{"compound": "CaC2", "space_group": "I4/mmm", "system": "+2.4% biaxial strain in the (100) plane", "experiment": "unstrained CaC2 (CaC2 type, tetragonal, I4/mmm): c = 6.38 Å; unstrained CaC2 (I4/mmm): density 2.2 g/cm³ (298 K)", "method": "GGA-PBEsol", "cell parameter along the c axis [angstrom]": 6.487, "calculated density [g/cm^3]": 2.222, "average nearest-neighbour interatomic distance [angstrom]": 1.714, "minimum first-shell coordination distance d_min of Ca [angstrom]": 2.611, "distance from Ca to its farthest first-shell neighbor [angstrom]": 2.791, "strain perpendicular to the (100) plane [%]": -1.053}
{"compound": "WC-type MoP", "system": "+3% isotropic strain within the (10-10) plane", "experiment": "unstrained MoP (P-6m2): density 7.5 g/cm³; unstrained MoP (WC type, hexagonal, P-6m2): a = 3.23, c = 3.207 Å", "method": "GGA-PBEsol", "cell parameter along the c axis [angstrom]": 3.269, "calculated density [g/cm^3]": 7.199, "average nearest-neighbour interatomic distance [angstrom]": 2.457, "minimum first-shell coordination distance d_min of Mo [angstrom]": 2.457, "distance from Mo to its farthest first-shell neighbor [angstrom]": 2.484, "strain perpendicular to the (10-10) plane [%]": -2.328}
{"compound": "hexagonal Be", "space_group": "P63/mmc", "system": "-0.75% isotropic strain within the (10-10) plane", "experiment": "unstrained Be (HCP, P63/mmc): density 1.85 g/cm³ (298 K); unstrained Be (hcp, P63/mmc): a = 2.29, c = 3.58 Å (298 K)", "method": "GGA-PBEsol", "cell parameter along the c axis [angstrom]": 3.537, "calculated density [g/cm^3]": 1.937, "average nearest-neighbour interatomic distance [angstrom]": 2.193, "minimum first-shell coordination distance d_min of Be [angstrom]": 2.193, "distance from Be to its farthest first-shell neighbor [angstrom]": 2.251, "strain perpendicular to the (10-10) plane [%]": 0.149}
{"compound": "alpha-LiAlO2", "system": "-0.8% isotropic strain within the (11-20) plane", "experiment": "unstrained LiAlO2 (R-3m): a = 2.8, c = 14.216 Å (powder, X-ray diffraction); unstrained LiAlO2 (α, R-3m): density 3.4 g/cm³ (theoretical density)", "method": "GGA-PBEsol", "cell parameter along the c axis [angstrom]": 14.08, "calculated density [g/cm^3]": 3.440, "average nearest-neighbour interatomic distance [angstrom]": 1.949, "minimum first-shell coordination distance d_min of O [angstrom]": 1.905, "distance from O to its farthest first-shell neighbor [angstrom]": 2.092, "strain perpendicular to the (11-20) plane [%]": 0.240}
{"compound": "rhombohedral CsO3Br", "space_group": "R3m", "experiment": "a = 6.506, c = 8.23 Å (hexagonal)", "method": "r²SCAN", "remark": "doubtful", "cell parameter along the c axis [angstrom]": 8.208}
{"compound": "rhombohedral KO3Br", "space_group": "R3m", "system": "at 1.5 GPa", "experiment": "KO3Br (R3m) at ambient pressure: a = 6.014, c = 8.156 Å", "method": "r²SCAN", "remark": "doubtful", "cell parameter along the c axis [angstrom]": 7.925}
{"compound": "delafossite CuLaO2", "space_group": "R-3m", "experiment": "a = 3.83, c = 17.1 Å (diffraction)", "method": "GGA-PBEsol", "remark": "doubtful", "cell parameter along the c axis [angstrom]": 16.81}
{"compound": "hcp Re", "space_group": "P63/mmc", "system": "+3% isotropic strain within the (10-10) plane", "experiment": "unstrained Re (hcp, P63/mmc): a = 2.761, c = 4.458 Å (293 K); unstrained Re (hexagonal, P63/mmc): density 21 g/cm³ (293.15 K)", "method": "GGA-PBEsol", "cell parameter along the c axis [angstrom]": 4.576, "calculated density [g/cm^3]": 20.48, "average nearest-neighbour interatomic distance [angstrom]": 2.726, "minimum first-shell coordination distance d_min of Re [angstrom]": 2.726, "distance from Re to its farthest first-shell neighbor [angstrom]": 2.833, "strain perpendicular to the (10-10) plane [%]": -2.218}
{"compound": "rhombohedral Sb", "system": "-2.25% isotropic strain within the (10-10) plane", "experiment": "unstrained Sb (R-3m): a = 4.31, c = 11.279 Å (powder, 298 K), density 6.69 g/cm³ (300 K)", "method": "GGA-PBEsol", "cell parameter along the c axis [angstrom]": 10.82, "calculated density [g/cm^3]": 6.970, "average nearest-neighbour interatomic distance [angstrom]": 2.902, "minimum first-shell coordination distance d_min of Sb [angstrom]": 2.902, "strain perpendicular to the (10-10) plane [%]": 1.847}
{"compound": "cristobalite-type BPO4", "space_group": "I-4", "system": "+2% isotropic strain within the (100) plane", "experiment": "BPO4 (tetragonal, I-4): density 2.807 g/cm³ (X-ray density, hydrothermally grown); unstrained BPO4 (low-cristobalite type, I-4): a = 4.345, c = 6.641 Å (298 K, powder XRD)", "method": "r²SCAN", "cell parameter along the c axis [angstrom]": 6.795, "calculated density [g/cm^3]": 2.675, "average nearest-neighbour interatomic distance [angstrom]": 1.478, "strain perpendicular to the (100) plane [%]": -0.072}
{"compound": "hexagonal Li3P", "space_group": "P63/mmc", "system": "-2% isotropic strain within the (0001) plane", "experiment": "unstrained Li3P (Na3As type, P63/mmc): a = 4.264, c = 7.579 Å", "method": "GGA-PBEsol", "remark": "doubtful", "cell parameter along the c axis [angstrom]": 7.517, "average nearest-neighbour interatomic distance [angstrom]": 2.429, "distance from P to its farthest first-shell neighbor [angstrom]": 2.681}
{"compound": "tetragonal ordered Sc0.5Al0.5N", "space_group": "P-4m2", "system": "-0.75% isotropic strain within the (100) plane", "method": "GGA-PBEsol", "cell parameter along the c axis [angstrom]": 4.614, "calculated density [g/cm^3]": 3.404, "average nearest-neighbour interatomic distance [angstrom]": 1.959, "minimum first-shell coordination distance d_min of Al [angstrom]": 1.921, "distance from Al to its farthest first-shell neighbor [angstrom]": 1.932, "strain perpendicular to the (100) plane [%]": 0.556}